TlScCdF6 (space group P312, trigonal) (same cell size and shape as CsScCdF6) was studied in DFT-HSE06 (remark: without LO-TO splitting), where its top zone-centre optical mode equals 470 cm⁻¹.

BaCaBi2O4I2 (space group Amm2) (+2% biaxial strain in the (001) plane) was studied in DFT-r2SCAN, where its E_strain equals 6.314 meV per atom and its direction-averaged in-plane stress σip (positive for tension) equals 2.099 GPa.

MgZrSiO5 (space group Cc) was studied in MACE-MPA-0 (machine-learned potential), where its G_Hill equals 58.01 GPa, its E_VRH equals 147.4 GPa, its Voigt-Reuss-Hill Poisson ratio ν_VRH equals 0.271, its speed of sound (longitudinal, polycrystalline) equals 7.120 km s⁻¹, its transverse acoustic velocity vT in polycrystalline form equals 3.994 km s⁻¹ and its Debye temperature ΘD from the average sound velocity equals 566.3 K.

CdHg2BeTe4 (space group I-4, tetragonal) was studied in DFT-PBEsol, where its single-crystal elastic constant C13 equals 38.15 GPa, its single-crystal elastic constant C33 equals 61.11 GPa, its single-crystal elastic constant C44 equals 24.83 GPa, its Voigt-Reuss-Hill Poisson ratio ν_VRH equals 0.323, its speed of sound (longitudinal, polycrystalline) equals 3.169 km s⁻¹ and its transverse acoustic velocity vT in polycrystalline form equals 1.619 km s⁻¹.

Within HSE12, Al3PSb2 (space group P3m1, trigonal) is found to have a calculated min. direct gap of 1.201 eV.

InGaZnO4 (space group R3m) (-3% biaxial strain in the (11-20) plane) was studied in DFT-PBEsol, where its volume per atom equals 11.3 A^3/atom.

Zr2TiPd3Zn6 (space group Imm2) was studied in DFT-HSE06, where its density of states N(E) averaged over approximately EF ± 0.4 eV equals 0.363 states/eV per atom and its energy relative to the composition-weighted average of TiPdZn2 and ZrPdZn2 in their F-43m forms equals -0.951 meV per atom.

CdBi2HfO6 (space group R3, rhombohedral) was studied in SevenNet-0 (machine-learned potential), where its G_Hill equals 24.20 GPa, its E_VRH equals 66.22 GPa, its single-crystal elastic constant C11 equals 149.8 GPa, its single-crystal elastic constant C12 equals 100.8 GPa, its single-crystal elastic constant C13 equals 48.91 GPa and its single-crystal elastic constant C33 equals 97.82 GPa.

Within DFT-PBEsol, Mg2SnSiN4 (space group I-42m, tetragonal) (external pressure of 15 GPa) is found to have a volume per atom of 11.2 A^3/atom.

NiSn2 (space group Fm-3m, cubic) was studied in DFT-HSE06, where its lowest optical-branch frequency at the BZ center (negative for an imaginary mode) equals 146.3 cm⁻¹.

Within DFT-PBEsol, PbMgSeTe (space group R3m, rhombohedral) is found to have a direction-averaged hole mass mh (harmonic mean) of 0.275 m₀, a G_Hill of 26.19 GPa, an E_VRH of 67.24 GPa, a single-crystal elastic constant C11 of 83.49 GPa and a single-crystal elastic constant C12 of 32.60 GPa.

In2Ga3BN6 (space group Pmm2, orthorhombic) was studied in DFT-PBEsol (remark: without LO-TO splitting), where its top zone-centre optical mode equals 867 cm⁻¹.

Within PET-OMat-S (machine-learned potential), HfTi2InC (space group P4/mmm) is found to have an incompressibility of 142 GPa.

Within optB88-vdW, niobium monotelluride (NbTe) (space group P-6m2, hexagonal) is found to have a lowest optical-branch frequency at the BZ center (negative for an imaginary mode) of 212.3 cm⁻¹.

Within DFT-r2SCAN, TaMoGe2Si2 (space group Amm2, orthorhombic) is found to have a volume per atom of 14.8 A^3/atom.

Within r2SCAN+rVV10, Fe7Ga (space group I4/mmm, tetragonal) is found to have a volume per atom of 11.8 A^3/atom.

Within DFT-r2SCAN, RuPtO4 (space group Cmmm, orthorhombic) (under biaxial strain of +2.4% in the (001) plane) is found to have a density of states N(E) averaged over approximately EF ± 0.2 eV of 0.589 states/eV per atom, an E_strain of 15.39 meV per atom and a direction-averaged in-plane stress σip (positive for tension) of 9.239 GPa.

Within DFT-r2SCAN, silver aluminum sulfide (AgAlS2) (space group P-4m2, tetragonal) (external pressure of 1 GPa) is found to have a volume per atom of 20.9 A^3/atom. As measured, AgAlS2 (P3m1) at ambient pressure has a volume of 18.14 Å³/atom (diffraction).

GaBP2 (space group P-4m2, tetragonal) (-1.6% [100] uniaxial strain) was studied in DFT-r2SCAN, where its volume per atom equals 15.5 A^3/atom.

Within PET-OMAD-S (machine-learned potential), NbWTiC3 (space group Cm, monoclinic) is found to have a G_Hill of 135.6 GPa, an E_VRH of 347.7 GPa, a Voigt-Reuss-Hill Poisson ratio ν_VRH of 0.282, a speed of sound (longitudinal, polycrystalline) of 6.914 km s⁻¹, a transverse acoustic velocity vT in polycrystalline form of 3.809 km s⁻¹ and a Debye temperature ΘD from the average sound velocity of 573.9 K.

Sr2PdAl3 (space group P-6m2, hexagonal) was studied in DFT-PBEsol, where its Debye temperature ΘD from the average sound velocity equals 270.3 K.

D03 triiron silicide was studied in DFT-r2SCAN, where its cell length a equals 5.625 Å, its theoretical density equals 7.299 g cm⁻³, its average distance from each atom to its closest neighbor equals 2.436 Å, its minimum first-shell distance around Si equals 2.436 Å and its d_max from Si to its first coordination shell equals 2.436 Å. In the lab, it shows a = 5.65 Å (cubic AlFe3-type, powder, 300 K, X-ray diffraction) and a density of 7.15 g/cm³ (gupeiite).

ZrSi3C4 (space group P-4m2, tetragonal) was studied in DFT-r2SCAN (remark: doubtful), where its electron effective mass m* equals 0.50 m₀.

GeSiCSn (space group P3m1) was studied in MS2, where its density of states N(E) averaged over approximately EF ± 0.2 eV equals 0.037 states/eV per atom.

SrCa2Se3 (space group P-3m1) was studied in OFR2, where its electron effective mass m* equals 0.39 m₀.

Ba2Mg2SeS3 (space group Pmm2, orthorhombic) was studied in DFT-HSE06, where its volume per atom equals 26.1 A^3/atom.

Within DFT-PBEsol, CdSnGeO4 (space group Pmc21, orthorhombic) (remark: doubtful) is found to have an electron effective mass m* of 0.67 m₀.

ferroelectric orthorhombic zirconia (+1% biaxial strain parallel to (010), zero out-of-plane strain) was studied in GLLB-SC, where its calculated electronic band gap equals 6.97 eV. As measured, unstrained ZrO2 (phase not stated) has a band gap of 5.8 eV.

Within DFT-PBEsol, Fr2CuAgS4 (space group Amm2, orthorhombic) is found to have a volume per atom of 36.6 A^3/atom.

B2 TiRh (space group Pm-3m, cubic) was studied in vdW-DF-cx+SOC, where its calculated electronic band gap equals 0.00 eV. In experiments on TiRh (phase not stated), the band gap is 0 eV (a metal, no gap).

ScAlN2 (space group P4/mmm, tetragonal) (external pressure of 6 GPa) was studied in DFT-HSE06, where its calculated electronic band gap equals 1.76 eV.

Zn4OTe3 (space group P-43m, cubic) was studied in DFT-PBEsol, where its ΔEf equals -0.48 eV/atom.